Computed values

HISS run on Ag2CrO4 (Pnma), on the r2SCAN structure finished: computed direct gap Eg^dir = 2.99 eV
vdW-DF-cx run on antifluorite lithium sulfide (Fm-3m, cubic) finished: computed direct gap Eg^dir = 4.23 eV
r2SCANh run on NaBH4 (P42/nmc) finished: computed direct gap Eg^dir = 7.62 eV
PBE0 run on half-Heusler HoNiSb (remark: 4f levels left out) finished: computed direct gap Eg^dir = 2.10 eV
r2SCAN+D3 run on cubic silicon pyrophosphate (Pa-3, cubic) finished: computed direct gap Eg^dir = 6.73 eV
PBE0 run on pyrope (Al₂Mg₃O₁₂Si₃) finished: computed direct gap Eg^dir = 7.87 eV; vs experiment: band gap 8.7 eV (pyrope, 300 K, normal-incidence specular reflectance)
HISS run on GeIn₂Li₂S₆ (Cc, monoclinic), geometry optimized with r2SCAN finished: computed direct gap Eg^dir = 3.57 eV; vs experiment: band gap 3.45 eV (powder)
r2SCAN+rVV10 run on dimorphite (tetraarsenic trisulfide) finished: computed direct gap Eg^dir = 2.12 eV
HSE06 run on defect chalcopyrite zinc thiogallate finished: computed direct gap Eg^dir = 3.50 eV
LDA run on cotunnite (lead chloride) (Pnma, orthorhombic) finished: computed direct gap Eg^dir = 3.71 eV; vs experiment: band gap 4.88 eV (orthorhombic, 298 K)
B3LYP run on orthorhombic lanthanum gallate finished: computed direct gap Eg^dir = 5.41 eV; vs experiment: band gap 4.4 eV
r2SCAN0 run on wolframite-type magnesium tungstate finished: computed direct gap Eg^dir = 6.15 eV; vs experiment: optical gap 4.17 eV (at an unstated temperature, by ultraviolet–visible spectroscopy, on a sample made by solid-state reaction)
OFR2 run on chalcopyrite copper aluminum diselenide finished: computed direct gap Eg^dir = 1.19 eV; vs experiment: band gap 2.5 eV (optical absorption and thermoreflectance)
revTPSS run on tetragonal BiOCl (P4/nmm) finished: computed direct gap Eg^dir = 2.98 eV; vs experiment: smallest direct gap 3.5 eV (298 K, optical absorption)
r²SCAN run on chalcopyrite LiInTe2 (I-42d) finished: computed direct gap Eg^dir = 1.88 eV; vs experiment: band gap 1.46 eV (chalcopyrite)
HSE06 run on bixbyite lutetium oxide finished: computed direct gap Eg^dir = 5.32 eV; vs experiment: band gap 5.8 eV (cubic)
PBE run on GaInO₃ II finished: computed direct gap Eg^dir = 1.56 eV; vs experiment: GaInO3 (β-Ga2O3 type, C2/m): band gap 3.3 eV (approximate)
r2SCAN+rVV10 run on Cd₃Cs₂Te₄ (Ibam, orthorhombic) finished: computed direct gap Eg^dir = 2.17 eV; vs experiment: band gap 2.45 eV (direct)
HSE06 run on half-Heusler HfPdSn finished: computed direct gap Eg^dir = 1.76 eV
HISS run on perovskite praseodymium scandate, geometry optimized with r2SCAN (remark: 4f levels left out) finished: computed direct gap Eg^dir = 6.99 eV; vs experiment: band gap 4.74 eV
LDA run on cubic RbBH4 (F-43m) finished: computed direct gap Eg^dir = 5.56 eV
B3LYP run on rubidium metaborate (R-3c, rhombohedral) finished: computed direct gap Eg^dir = 5.74 eV
r2SCAN+D3 run on CuHg(SeO3)2 (P21/c) finished: computed direct gap Eg^dir = 1.71 eV
HSE06+D3 run on CdI2-type zirconium diselenide finished: computed direct gap Eg^dir = 1.57 eV; vs experiment: smallest direct gap 1.61 eV
HSE06, corrected for spin-orbit coupling run on scheelite-type NaIO4 (I41/a) finished: computed direct gap Eg^dir = 4.13 eV
DD-r2SCANH with spin-orbit coupling run on monoclinic lanthanum phosphate, geometry optimized with r2SCAN finished: computed direct gap Eg^dir = 9.32 eV; vs experiment: optical gap 8.0 eV (host exciton creation energy near 10 K)
HSE06 run on alpha-strontium phosphate (R-3m, rhombohedral) finished: computed direct gap Eg^dir = 7.57 eV
G0W0@r2SCAN, plus r2SCAN's shift by spin-orbit coupling run on Rb2AgVS4 (Fddd), on the r2SCAN+rVV10 structure finished: computed direct gap Eg^dir = 2.89 eV
RPBE run on Ba₃Gd₂P₄S₁₆ (Pbcn, orthorhombic) finished: computed direct gap Eg^dir = 1.46 eV
HSEsol run on coulsonite (FeO₄V₂) finished: computed direct gap Eg^dir = 1.87 eV
B3LYP run on antifluorite Rb2O (Fm-3m) finished: computed direct gap Eg^dir = 3.42 eV
r2SCAN0 run on selenium tetrachloride (C2/c, monoclinic) finished: computed direct gap Eg^dir = 4.95 eV